{"compound": "D8m pentamolybdenum trisilicide", "system": "(110) plane strained biaxially by +4.5%", "method": "PBEsol", "mean atomic volume [Å^3/atom]": 15, "expt.": "unstrained Mo5Si3 (I4/mcm): volume 14.17 Å³/atom (diffraction)"}
{"compound": "CrNbS2Se2", "space_group": "P2/m", "system": "[010] axis strained uniaxially by -1.2%", "method": "rev-vdW-DF2", "mean atomic volume [Å^3/atom]": 19}
{"compound": "W7Co", "space_group": "C2/m", "method": "r²SCAN", "remark": "not the ground state", "mean atomic volume [Å^3/atom]": 15}
{"compound": "GeSi11", "space_group": "Cm", "method": "PET-OMat-S (machine-learned potential)", "mean atomic volume [Å^3/atom]": 21}
{"compound": "K2PtH4", "space_group": "I4/mmm", "method": "PET-OMat-S (machine-learned potential)", "mean atomic volume [Å^3/atom]": 19}
{"compound": "ZnPbO2", "space_group": "P4mm", "method": "rev-vdW-DF2", "mean atomic volume [Å^3/atom]": 17}
{"compound": "In2AlGaO6", "space_group": "R3", "system": "at 3 GPa", "method": "MACE-MPA-0 (machine-learned potential)", "mean atomic volume [Å^3/atom]": 11}
{"compound": "Sn2CGe", "space_group": "R3m", "system": "+2% uniaxial strain along [1-100]", "method": "PBEsol", "mean atomic volume [Å^3/atom]": 22}
{"compound": "Ge3Sn", "space_group": "Cm", "method": "PET-OMat-S (machine-learned potential)", "mean atomic volume [Å^3/atom]": 27}
{"compound": "Al2NP", "space_group": "P3m1", "system": "(0001) plane strained biaxially by -1.5%", "method": "r²SCAN", "mean atomic volume [Å^3/atom]": 15}
{"compound": "AgSn2", "space_group": "I4/mmm", "method": "PET-MAD-S 1.6 (machine-learned potential)", "mean atomic volume [Å^3/atom]": 23}
{"compound": "NaInS2", "space_group": "R-3m", "method": "PET-OMat-S+D3(BJ) (machine-learned potential)", "mean atomic volume [Å^3/atom]": 21, "expt.": "volume 20.76 Å³/atom (diffraction)"}
{"compound": "SrAg4BaO4", "space_group": "C2", "method": "MACE-MPA-0 (machine-learned potential)", "mean atomic volume [Å^3/atom]": 19}
{"compound": "InGa3Se3S", "space_group": "P3m1", "system": "P = 6 GPa", "method": "LDA", "mean atomic volume [Å^3/atom]": 21}
{"compound": "ordered Ga0.5Al0.5N", "space_group": "P3m1", "system": "(11-20) plane strained biaxially by +0.75%", "method": "r²SCAN", "mean atomic volume [Å^3/atom]": 11}
{"compound": "NbSi4C5", "space_group": "I-4m2", "system": "[001] axis strained uniaxially by +0.5%", "method": "PBE", "mean atomic volume [Å^3/atom]": 11}
{"compound": "ReMo3S4Te4", "space_group": "P3m1", "method": "rVV10", "mean atomic volume [Å^3/atom]": 22}
{"compound": "In5NAs4", "space_group": "R3m", "method": "PBEsol", "mean atomic volume [Å^3/atom]": 26}
{"compound": "La2CrO6", "space_group": "I-42m", "system": "-1% biaxial strain in the (001) plane", "method": "PBE", "mean atomic volume [Å^3/atom]": 16, "expt.": "unstrained La2CrO6 (C2/c): volume 14.26 Å³/atom (diffraction)"}
{"compound": "InGaSe2Te", "space_group": "R3m", "method": "r2SCAN+D3(BJ)", "mean atomic volume [Å^3/atom]": 25}
{"compound": "Ti4S3Se3Te2", "space_group": "Pm", "method": "PBE+D3(BJ)", "mean atomic volume [Å^3/atom]": 21}
{"compound": "vanadium(IV) selenide", "space_group": "P-3m1", "method": "PBE+D3(BJ)", "remark": "not the ground state", "mean atomic volume [Å^3/atom]": 19}
{"compound": "LaYSc2O6", "space_group": "P4/mmm", "method": "PBEsol", "mean atomic volume [Å^3/atom]": 13}
{"compound": "MnCoNi2", "space_group": "Pmmm", "system": "[100] axis strained uniaxially by -1.6%", "method": "PET-OMat-S (machine-learned potential)", "mean atomic volume [Å^3/atom]": 11}